Calculated properties

| Formula | Symmetry | System | Functional | Remark | Result | experiment |
|---|---|---|---|---|---|---|
| MnCoNi6 | P4/mmm | +1.6% biaxial strain in the (001) plane, other dimensions held | MEAM (force field) | - | energy relative to the unstrained cell 6.870 meV/atom; mean in-plane stress, positive in tension 5.938 GPa | - |
| Sn3PtS8 | #166 | - | PET-OMAD-S (machine-learned potential) | - | formation energy -0.44 eV per atom | - |
| distrontium nitride | #166 | +2.4% [0001] uniaxial strain, lateral dimensions fixed | WC | - | density of states within about 0.2 eV of the Fermi level 0.276 states/eV per atom; mean Fermi velocity 5.365 10⁵ m/s; energy relative to the unstrained cell 2.817 meV/atom; uniaxial stress, positive in tension 1.353 GPa | - |
| HfV3Si8 | #38 | - | rSCAN | - | density of states within about 0.4 eV of the Fermi level 0.472 states/eV per atom | - |
| zinc-blende ZnS | #216 | (111) in-plane biaxial strain of +2% | WC | - | energy relative to the unstrained cell 7.346 meV/atom; mean in-plane stress, positive in tension 2.835 GPa | - |
| CaPd5 | #191 | - | GGA-PBEsol | - | density 9.063 g/cm³; mean distance to the nearest neighbour 2.708 Å; lattice constant a 5.254 Å; lattice constant c 4.385 Å; mean distance from the Pd site to its first shell of neighbours 2.653 Å | a = 5.147, c = 4.224 Å (diffraction) |
| anatase titania | #141 | (100) in-plane biaxial strain of -1% | SevenNet-l3i5 (machine-learned potential) | without LO-TO splitting | highest zone-center phonon frequency 580 cm⁻¹ | unstrained TiO2 (anatase, I41/amd): highest zone-centre phonon 639 cm⁻¹ (powder, Raman) |
| PtCu | #221 | - | GGA-PBE | - | density 15.55 g/cm³; mean distance to the nearest neighbour 2.618 Å; lattice constant a 3.023 Å; shortest distance from Pt to another atom 2.618 Å | PtCu (rhombohedral mineral, R-3m): density 15.63 g/cm³ (calculated from X-ray cell) |
| wurtzite gallium(III) nitride | - | (0001) in-plane biaxial strain of -1% | r²SCAN | - | computed smallest direct gap 2.396 eV | unstrained GaN (wurtzite, P63mc): band gap 3.45 eV (298 K) |
| tetragonal perovskite strontium tin oxide | - | - | r²SCAN | - | energy relative to the Imma structure 2.99 meV/atom | - |
| PtAgRhAl | #47 | - | PET-OMat-S (machine-learned potential) | - | bulk modulus 174 GPa | - |
| Ti4Co5Ni | #123 | - | GGA-PBE | - | volume 12.7 Å³ per atom | - |